Calculated properties

Na2HgSnSSe3 in Cm by DFT (LDA) => average volume per atom 25.7 Å^3/atom
C4H4N6S2 in C2/c, external pressure of 8 GPa by r2SCAN+rVV10 => average volume per atom 8.9 Å^3/atom; vs measured: C4H4N6S2 (C2/c) at ambient pressure: volume = 11.82 Å³/atom (293 K, diffraction)
Nb3Pd2 in I4/mmm by rMS-RPBEl => average volume per atom 16.4 Å^3/atom
Ga2AlP3 in Cm, +2% (010) biaxial strain by GFN1-xTB (tight binding) => average volume per atom 22.7 Å^3/atom
C18H12N2O2 in C2, external pressure of 4 GPa by r2SCAN+D3(BJ) => average volume per atom 8.2 Å^3/atom
A15 Cr3Ir, external pressure of 10 GPa by DFT-PBEsol => average volume per atom 11.7 Å^3/atom; vs measured: Cr3Ir (Pm-3n) at ambient pressure: volume = 12.85 Å³/atom (diffraction)
TaRh in R-3m by DFT-HSE06 => average volume per atom 15.9 Å^3/atom
Bi2Si3O9 in P6_3/m by rev-vdW-DF2 => average volume per atom 13.9 Å^3/atom
scheelite-type lutetium vanadate in I4_1/a by DFT-PBEsol => average volume per atom 11.2 Å^3/atom; vs measured: LuVO4 (I41/amd): volume = 12.80 Å³/atom (298 K, diffraction)
Pd5Ag in C2/m, +1% (001) biaxial strain by EAM (force field) => average volume per atom 15.2 Å^3/atom
CdGe2Br6 in C2/m by r2SCAN+rVV10 => average volume per atom 29.1 Å^3/atom
LaY2In3Se6 in C2/m, C2/m order with 56% unlike pairs by DFT-PBEsol => average volume per atom 28.2 Å^3/atom
AlSiO3 in P-31m, +1.5% (0001) biaxial strain by DFT-PBEsol => average volume per atom 11.1 Å^3/atom
NaScBi2O6 in R3 by WC => average volume per atom 14.3 Å^3/atom
CoPt6Fe5 in Cmmm, external pressure of 10 GPa by SevenNet-0 (machine-learned potential) => average volume per atom 13.1 Å^3/atom
Zr3TiCo4Ge4 in Pm, +2.4% uniaxial strain along [100] by DFT-r2SCAN => average volume per atom 15.1 Å^3/atom